Computed values

DFT (PBE) run on ZnGa2O4 [I41/amd, tetragonal], F-on-O substitution, 1/16 substitution finished: calculated max. energy gap near EF = 1.930 eV, calculated E_gap (HOMO-LUMO) = 0.000 eV
DFT (PBEsol) run on CdBe3SSe3 [R3m] finished: calculated max. energy gap near EF = 2.528 eV, calculated E_gap (HOMO-LUMO) = 2.528 eV
PBEsol0 run on Ge3Si3N8 [Imm2, orthorhombic] finished: calculated max. energy gap near EF = 4.120 eV, calculated E_gap (HOMO-LUMO) = 4.120 eV
rSCAN run on Sn2GeSi3N8 [Pm], neutral N vacancy (site 7 of 8), 28-atom cell finished: calculated max. energy gap near EF = 1.570 eV, calculated E_gap (HOMO-LUMO) = 0.000 eV
HSE06@PBE run on Cd2SeTe [P3m1, trigonal], neutral vacant Se site (site 3 of 3), simulation box of 36 atoms finished: calculated max. energy gap near EF = 0.890 eV, calculated E_gap (HOMO-LUMO) = 0.890 eV
DFT (PBEsol) run on ZnSiO3 [C2/m, monoclinic], neutral vacant Si site, simulation box of 30 atoms (remark: doubtful: the moment doesn't fit the electron count, so bands are partly filled on this k-mesh) finished: calculated max. energy gap near EF = 2.721 eV, calculated E_gap (HOMO-LUMO) = 0.000 eV
DFT (PBE) run on WMoS4 [P-6m2, hexagonal], Nb-on-W substitution, 1/4 substitution finished: calculated max. energy gap near EF = 0.360 eV, calculated E_gap (HOMO-LUMO) = 0.000 eV; vs experiment: undoped WMoS4 (alloy, P63/mmc): band gap = 1.4 eV (photoluminescence at ambient conditions)
PBE+D3(BJ) run on Ag2O3 [Fdd2] finished: calculated max. energy gap near EF = 0.485 eV, calculated E_gap (HOMO-LUMO) = 0.485 eV